First-principles data

formula; space group; system; functional; remark; result; measured
SrZn2O3; Immm; -; r2SCAN; -; calculated band gap 1.87 eV; -
K₄Na₆Ba₂O₇; P3̄m1, #164; -; r2SCAN; -; "density 3.31 g/cm³; energy above competing phases 29 meV/atom; cohesive energy 3.34 eV/atom"; -
PdTlPb(110) surface; F4̄3m, #216; -; r²SCAN+rVV10; -; work function 4.12 eV; -
PtBi2; P31m; -; r²SCAN+rVV10; -; formation energy -0.22 eV/atom; -
HfCl; R3̄m, #166; -; r²SCAN+rVV10; -; formation energy -1.53 eV/atom; -
Ba₂InSbTe₅; Cmc2₁, #36; H interstitial (Hᵢ); the study of a defect (r²SCAN+rVV10, against HSE06's band edges); -; "defect's formation energy in mid-gap, under the growth that favours it 1.46 eV; formation energy of interstitial H⁺ at the valence-band top 0.87 eV"; -
BiCdSe2Br; Pnma; -; HSE06+D3; -; volume 26.0 Å³/atom; volume = 27.14 Å³/atom (293 K, diffraction)
GaAlO₃; R3c, #161; -; r²SCAN's bands and phonons, by Fröhlich's formula; -; Fröhlich coupling α of the more strongly coupled carrier, with r2SCAN's phonons 3.7; -
Ba2Sr2Mo3O10; I4/mmm; -; r²SCAN+rVV10; -; formation energy -2.75 eV/atom; -
Ir4GaAl3; I4/mmm; interstitial H; r2SCAN; -; "binding energy of one added H atom -1.16 eV; volume that one added H atom takes up 4.6 Å³; change of the cell's net moment with one H atom added 0.00 μB"; -
CaMg₂F₆; P3̄1m, #162; -; r2SCAN; -; calculated least direct gap 8.29 eV; -
ThURhPt₃; P4̄m2, #115; -; r2SCAN; -; "largest atomic moment 1.70 μB; magnetisation 0.00 T; size of the spin polarisation at Fermi level 0.0 %"; -
CaSiSe3; P21/c; -; r²SCAN+rVV10; -; calculated least direct gap 2.85 eV; -
Y₆Cu₁₆Al₇; Fm3̄m, #225; -; r2SCAN; -; volume 15.9 Å³/atom; -
Th₁₆As₂O₂₉; I4̄2m, #121; -; r2SCAN; -; formation energy -3.85 eV/atom; -
BaCdZnF6; Cmc21; ion: Mn2+, site: Cd; a hybrid's calculation of manganese's light (HSE06 ΔSCF on r²SCAN+U's structure, scaled to measurement); -; energy of Mn²⁺'s emission 2.24 eV; -
SrBeSi; P6₃/mmc, #194; -; the learned potential PET-MAD (at r²SCAN's structures); -; "formation energy by a learned potential -0.351 eV per atom; height by a learned potential above the mixture, or above the other try 33 meV per atom; pressure by a learned potential at DFT's cell -0.4 GPa"; -
CaYPb; I4/mmm; -; PBE; -; net magnetic moment 0.00 μB/atom; -
TiMo2AlC2; P63/mmc; -; r2SCAN; -; net magnetic moment 0.00 μB/atom; -
LaPt₃B; P4mm, #99; -; r2SCAN; -; net magnetic moment 0.00 μB/atom; -
doped Ga₂AsP layer (d = 1.5 µm, N = 1·10¹⁵ cm⁻³); -; -; VASP (mBJ); an upper limit; log10 of the tunnelling current at breakdown -20 A/cm²; -
TiPt₂; I4/mmm, #139; -; r2SCAN; -; net magnetic moment 0.00 μB/atom; -
GdI2; P2/c; -; r²SCAN+rVV10; -; "largest atomic moment 7.29 μB; magnetisation 0.00 T; size of the spin polarisation at Fermi level 0.0 %; lead of parallel spins over the best other order -6 meV per magnetic atom"; GdI2 (P63/mmc): saturation moment per atom = 2.44 μB (bulk)
Cs₂NaBiCl₆; Fm3̄m, #225; -; r²SCAN+rVV10; -; "hole self-trapping energy 0.63 eV; depth of the self-trapped hole's level 1.46 eV"; -